Computed values

Lu2N (R-3m)
functional: HISS
calculated bandgap energy: 0.00 eV

Al2Ga4PAs5 (Pmm2)
functional: hybrid DFT (HSE06)
calculated bandgap energy: 1.95 eV

rock salt germanium monotelluride
functional: DFT (LDA)
calculated bandgap energy: 0.15 eV
experiment: GeTe (R3m): optical gap = 0.8 eV (crystalline, approximate absorption edge, probably Burstein-shifted above the true gap)

Hf3Co2Cu (P4/mmm)
functional: hybrid DFT (HSE06)
calculated bandgap energy: 0.00 eV

B2PAs (P-4m2)
functional: hybrid DFT (HSE06)
calculated bandgap energy: 1.81 eV

ordered In0.75Ga0.25Se (R3m), -0.8% uniaxial strain parallel to [11-20]
functional: HSE06+D3(BJ)
calculated bandgap energy: 1.17 eV

Ga7NAs6 (R3m)
functional: PBE0-1/3
calculated bandgap energy: 0.60 eV

GaAl2N3 (Imm2)
functional: vdW-DF3-opt2
calculated bandgap energy: 3.13 eV
experiment: GaAl2N3 (alloy, P63mc): band gap = 4.87 eV (film, optical transmittance and reflectance)

Li2PbGeSe3S (Cm)
functional: DFT (PBEsol)
calculated bandgap energy: 1.49 eV

Li12BiSb3 (Pm-3m)
functional: HSE06@PBE
calculated bandgap energy: 0.91 eV

PdInSn (P63mc)
functional: HISS
calculated bandgap energy: 0.00 eV

Ca2CoNiN2 (Pmmm)
functional: hybrid DFT (HSE06)
calculated bandgap energy: 0.00 eV

Ba2SrPbSe4 (P2/m)
functional: B3PW91
calculated bandgap energy: 3.33 eV

HP3-silicon disulfide, (001) in-plane biaxial strain of +0.8%
functional: PBE0-1/3
calculated bandgap energy: 5.62 eV

SrSc2ZrO6 (P-3m1)
functional: hybrid DFT (HSE06)
calculated bandgap energy: 4.81 eV

Rb2SrIn (P4/mmm)
functional: hybrid DFT (HSE06)
calculated bandgap energy: 0.00 eV